First-principles data

formula; space group; system; theory; remark; result; measured
AcBr2I; Cmcm; (100) surface, 9.6 Å film; HISS; -; calculated smallest direct gap 4.262 eV; -
In2Ga2AlSb5; I-4m2; -; HSE12s; -; "calculated smallest direct gap 0.799 eV; hole mass (harmonic mean over directions) 0.105 m_e"; -
(001)-oriented MgZn3O4 surface; C2/m; 11.1 Å film; HSE06; -; calculated smallest direct gap 3.300 eV; MgZn3O4 (alloy, P63mc): band gap = 3.83 eV (film, optical absorption)
MgAc2O4; I4/mmm; (100) surface, 5.9 Å film; HSE06; -; calculated smallest direct gap 2.445 eV; -
chalcopyrite CdSiSb2; -; -; SCAN; -; calculated smallest direct gap 0.355 eV; -
(010)-oriented Ag3AuS2 surface; Ibam; 6.3 Å film; GGA-PBEsol; -; calculated smallest direct gap 2.103 eV; -
(010)-oriented MgY2F8 surface; C2/m; 10.5 Å film; HISS; -; calculated smallest direct gap 9.268 eV; -
YAgSe2; P-3m1; -; HISS; -; calculated smallest direct gap 2.870 eV; -
strontium selenate (SrSeO4); I41/a; (001) surface plane, 6.1 Å film; HSE06; -; calculated smallest direct gap 5.829 eV; -
BaSrMgAs2; Cmc21; (100) surface, 9.0 Å film; N12-SX; -; calculated smallest direct gap 1.165 eV; -
RuBiSb; P21/c; -; HSE12s; doubtful; calculated smallest direct gap 0.625 eV; -
Ge3AsP2; C2/m; -; sX-LDA; -; calculated smallest direct gap 0.971 eV; -
Mg2RuH6; Fm-3m; -; HSE06; -; calculated smallest direct gap 4.541 eV; -
CaBe2P2; P-3m1; (11-20) surface, 9.3 Å film; HSE06; -; calculated smallest direct gap 2.296 eV; -
Tl2Se5; -; thin film exposing the (010) face, about 12 Å thick, with Te for the outermost Se; HISS+SOC; -; calculated smallest direct gap 1.081 eV; -
(101)-oriented tetragonal scheelite bismuth orthovanadate surface; -; 4.7 Å film; HSE06; -; calculated smallest direct gap 4.604 eV; -